DFT results

When a sheet of Ga₃SeS₂ (C2/m) (1 ML) is calculated with PBE+D3(BJ), the computed smallest direct gap is 2.330 eV. When a sheet of Bi₃SbAs₂Se₃Te₆ is calculated with PBEsol (remark: doubtful), the ionization potential is 5.40 eV. We ran optB88-vdW on substitutional Ta on the W site in ordered W₀.₅Mo₀.₅O₃ (Pm) (1 out of 4) and found that its net spin moment of the cell is 1 μB and its largest spin moment on one atom is 0.585 μB. We ran PET-OMat-S+D3(BJ) (machine-learned potential) on a neutral Ta vacancy in B-Ta2O5 (C2/c) (28-atom cell, Ta-rich) and found that its defect formation energy is 13.34 eV. When ordered In₀.₈Al₀.₁Ga₀.₁Sb (Cm) is calculated with PBE, the energy of mixing from In4GaSb5 and In4AlSb5 in the Imm2 structure is 0.151 meV/atom. When the (010) face of Bi₄PO₄Cl (C2/m) (t_film = 7.8 Å) is calculated with PBE, the surface energy is 0.44 J/m². When the (100) face of ordered Sn₀.₅Ge₀.₅O₂ (P4̄2₁m) (t_film = 9.3 Å) is calculated with PBE, the mean distance to the nearest neighbour is 1.915 Å, the distance between the film's outermost nuclei is 9.133 Å and the shortest distance between two atoms is 1.822 Å. When the (001) face of ordered Zr₀.₅Ti₀.₅Si₀.₅Ge₀.₅ (P2₁/m) (t_film = 13.6 Å) is calculated with PBE, the density of states within about 0.2 eV of the Fermi level is 0.701 states/eV per atom. We ran PET-MAD-S 1.6 (machine-learned potential) on substitutional C on the N site in Al₂NP (R3̄m) (1 out of 7) and found that its substitution energy is 1.24 eV. When the (101) face of Mn₂CsP₂ (I4/mmm) (t_film = 3.7 Å) is calculated with PBE, the net moment is 1.35 μB per atom. When NiIrSi₄ (R3̄m) is calculated with LDA, the density of states within about 0.4 eV of the Fermi level is 0.235 states/eV per atom. We ran PBE+D3 on the (010) face of ZnHg₂Te₃ (Imm2) (t_film = 20.6 Å) and found that its ionization potential is 4.93 eV. In the lab, HfC (Fm-3m) shows a = 4.64 Å (powder, X-ray diffraction) and a density of 12.6 g/cm³ (theoretical density). We ran LDA on rock-salt HfC (Fm-3m) and found that its lattice constant a is 4.578 Å, its density is 13.19 g/cm³, its mean distance to the nearest neighbour is 2.289 Å and its shortest distance between two atoms is 2.289 Å. When the (112̄0) face of ordered In₀.₅Al₀.₅As₀.₅Sb₀.₅ (R3m) (t_film = 8.8 Å) is calculated with HSE06, the electron affinity is 3.78 eV. When the (110) face of NiCoRu₂ (Pmmm) (t_film = 4.2 Å) is calculated with PBEsol, the surface energy is 2.39 J/m². We ran PBE on a (110) film of GaAs (gallium(III) arsenide) (around 8 angstroms thick, outermost arsenic swapped out for nitrogen) and found that its ionization potential is 4.94 eV.